First-principles data

Task: estimate the DD-r2SCANH result for cubic BaSrMgMoO₆ in #216.
Answer: calculated E_gap 4.2 eV

Task: estimate the rigid-ion Morse (force field) result for tetragonal Ca₃Al₂O₆ (tricalcium aluminate) in #139 (at a pressure of 6 GPa).
Answer: cell volume per atom 11 Å³ per atom
In experiments on Ca3Al2O6 (Pm-3m) at ambient pressure, the volume is 13.43 Å³/atom (diffraction).

Q: What does DFT-HSE06 give for cubic spinel zinc gallate (uniaxially strained by +3% along [110])?
A: The calculated minimum vertical band gap is 4.370 eV, the elastic strain energy is 6.695 meV/atom and the uniaxial stress (tension positive) is 6.841 GPa.

Task: estimate the AM05 result for InN in F-43m (-0.8% biaxial strain in the (001) plane).
Answer: cell volume per atom 16 Å³ per atom
When unstrained InN (P63mc) is measured, the volume is 15.39 Å³/atom (diffraction).